FrNiAlF6 [Imma] / r²SCAN+U / vib. free energy (50 K): 54 meV/atom / vib. free energy (100 K): 51 meV/atom / vib. free energy (200 K): 38 meV/atom / vib. free energy (298 K): 16 meV/atom / vib. free energy (600 K): -90 meV/atom / vib. free energy (1000 K): -286 meV/atom
Sr2PtSbO6 [C2/m] / r2SCAN / one-dimensional rms displacement of Sr atoms at 298 K: 0.086 angstrom / one-dimensional rms displacement of Pt atoms at 298 K: 0.063 angstrom / one-dimensional rms displacement of Sb atoms at 298 K: 0.062 angstrom / one-dimensional rms displacement of O atoms at 298 K: 0.089 angstrom
SrMgP3O2N5 [P2_1/c], at T = 300 K / r2SCAN / frequency below which phonons contribute 50% of κL: 60 cm⁻¹ / frequency below which phonons contribute 90% of κL: 273 cm⁻¹
olivine-type Mn2SiS4 [Pnma], at 600 K / r2SCAN / phononic part of the thermal conductivity: 1.3 W/mK / lattice contribution to thermal conductivity in the isotopically pure limit: 1.3 W/mK / phonon thermal conductivity κph in grains of size 100 nm: 1.1 W/mK / lattice thermal diffusivity: 0.65 mm²/s / volumetric heat capacity at constant volume: 2.03 MJ/(m³ K) / heat-capacity-weighted anharmonic phonon linewidth as a percentage of frequency: 6.2
ordered Rb0.5K0.5HgAs [P-3m1], at T = 300 K / r²SCAN+rVV10 / cubic anharmonic force as a percentage of the harmonic force at classical thermal displacements: 28 / four-phonon percentage of the total scattering rate of heat-carrying phonons: 26 / percentage contribution of tunneling to thermal conductivity: 4
Ba2MnSnO6 [Fm-3m] / r²SCAN+U and HSE06 / static k value: 21.2
K2Pb3(CO3)3F2 [P6_3/mmc] / r²SCAN+rVV10 (remark: without LO-TO splitting) / highest phonon wavenumber at q = 0 (without LO–TO splitting): 1436 cm⁻¹
Fe2V2O7 [C2/m] / r²SCAN+U / specific heat capacity at constant volume cV (T = 298 K): 0.637 J/g·K
ordered In0.125Al0.875N [Cm] / r2SCAN / αV/3 at 1300 K: 5.9 ppm/°C
Ga3AlN4 [Pm] / r2SCAN / √⟨u_a²⟩ of N at 298 K: 0.061 angstrom / RMS atomic displacement (N, b axis, 298 K): 0.061 angstrom / r.m.s. amplitude of thermal vibration of N along the c-axis at T = 298 K: 0.060 angstrom
kesterite copper zinc germanium sulfide [I-4] / r2SCAN / dω_max/dP: 6.5 cm-1/GPa / Grüneisen constant of the highest-frequency vibration: 1.46 / smallest Gruneisen parameter of phonon modes at 50 cm-1 and above: -0.2 / B: 83 GPa
KCd(NO2)3 [R3], holes / r²SCAN + SOC / S at carrier concentration 1e+18 cm⁻³ and T = 900 K: 803 μV/K / S at carrier concentration 1e+19 cm⁻³ and T = 900 K: 605 μV/K / S at carrier concentration 1e+20 cm⁻³ and T = 900 K: 406 μV/K / S at carrier concentration 1e+21 cm⁻³ and T = 900 K: 207 μV/K
beta-K2SO4-type rubidium tetrachlorocobaltate / r²SCAN+U+rVV10 / spontaneous polarization: 0.0 μC/cm2
As2SeS2 [P21/c], holes / HSE06 + SOC / S at carrier concentration 1e+18 cm⁻³ and T = 300 K: 568 μV/K / S at carrier concentration 1e+19 cm⁻³ and T = 300 K: 371 μV/K / S at carrier concentration 1e+20 cm⁻³ and T = 300 K: 185 μV/K / S at carrier concentration 1e+21 cm⁻³ and T = 300 K: 55 μV/K
BaCu2SnS4 [P3121] / r²SCAN + SOC (remark: The undoped crystal's own electrons and holes change the coefficient by 10 μV/K or more up to 10¹⁹ per cm³ at 900 K, and the second set's often at heavier doping and lower temperature too. Those values, of which some even have their sign reversed, hang on the gap, and on giving electrons and holes the same relaxation time. r2SCAN usually makes a gap too narrow. HSE06 gives these bands a gap of 1.60 eV) / undoped a-axis Seebeck coefficient at 600 K: -463 μV/K / undoped a-axis Seebeck coefficient at 900 K: -333 μV/K / Sc (undoped, 600 K): -612 μV/K / Sc (undoped, 900 K): -418 μV/K
Sr4GeN4 [P2_1/c] / r2SCAN / vib. free energy (50 K): 49 meV/atom / vib. free energy (100 K): 46 meV/atom / vib. free energy (200 K): 32 meV/atom / vib. free energy (298 K): 9 meV/atom / vib. free energy (600 K): -101 meV/atom / vib. free energy (1000 K): -304 meV/atom
orthorhombic silicon diarsenide [Pbam], electrons as charge carriers / r²SCAN + SOC / S at carrier concentration 1e+18 cm⁻³ and T = 300 K: -461 μV/K / S at carrier concentration 1e+19 cm⁻³ and T = 300 K: -268 μV/K / S at carrier concentration 1e+20 cm⁻³ and T = 300 K: -119 μV/K / S at carrier concentration 1e+21 cm⁻³ and T = 300 K: -55 μV/K
CaNi2O3(O2) [Pmmn], at T = 300 K / r²SCAN+U / κL along a in a single 100 nm grain: 8.1 W/mK / b-axis lattice thermal conductivity of a single 100 nm grain: 6.7 W/mK / intragrain lattice thermal conductivity along c for a grain size of 100 nm: 2.9 W/mK
Na2PtH4 [I4/mmm] / r2SCAN / αV/3 at 300 K: 41.0 ppm/°C / mode-averaged Grüneisen parameter ⟨γ⟩ at T = 300 K: 1.52 / isochoric temperature derivative of pressure at 300 K: 2.8 MPa/K / relative volume increase due to zero-point motion: 3.40 % of volume / equilibrium volume at 300 K: 13.60 Å³/atom / ρ(300 K): 4.27 g/cc [observed: volume = 13.49 Å³/atom (diffraction)]
SbF4 [P2_1/c] / r²SCAN and r²SCAN+rVV10 / electronic part of the relative permittivity (εel): 2.42 / ionic dielectric constant: 12.8 / refr. index: 1.56 / double refraction: 0.085 / reflectance in the transparent region below the gap: 0.047 / optical polarizability: 5.79 Å³ per formula unit
Gd3SbO3 [C2/m] / r2SCAN / ω_max: 562 cm⁻¹ / highest zone-center longitudinal optical phonon frequency: 547 cm⁻¹ / DOS-weighted average phonon frequency ωav: 225 cm⁻¹ / equivalent Debye temperature for the first phonon frequency moment: 431 K / width of the largest phonon bandgap: 16 cm⁻¹ / vibrational zero-point energy: 41.8 meV/atom
RbMg(CO3)F [P-62m] / r2SCAN / r.m.s. amplitude of thermal vibration of O along the c-axis at T = 298 K: 0.165 angstrom / square root of the mean-square displacement (MSD) of O along an axis normal to c at 298 K: 0.152 angstrom / r.m.s. amplitude of thermal vibration of F along the c-axis at T = 298 K: 0.086 angstrom / square root of the mean-square displacement (MSD) of F along an axis normal to c at 298 K: 0.149 angstrom
CaMgO2 [Pmmn], at 300 K / r2SCAN / κL along a in a single 100 nm grain: 5.6 W/mK / b-axis lattice thermal conductivity of a single 100 nm grain: 3.9 W/mK / intragrain lattice thermal conductivity along c for a grain size of 100 nm: 3.8 W/mK
C10H12CdN4O4 [P-1], positive charge carriers (holes) / r²SCAN + SOC (remark: The holes are so heavy that they may hop rather than move in bands, which the calculation assumes) / S at carrier concentration 1e+18 cm⁻³ and T = 600 K: 850 μV/K / S at carrier concentration 1e+19 cm⁻³ and T = 600 K: 652 μV/K / S at carrier concentration 1e+20 cm⁻³ and T = 600 K: 454 μV/K / S at carrier concentration 1e+21 cm⁻³ and T = 600 K: 266 μV/K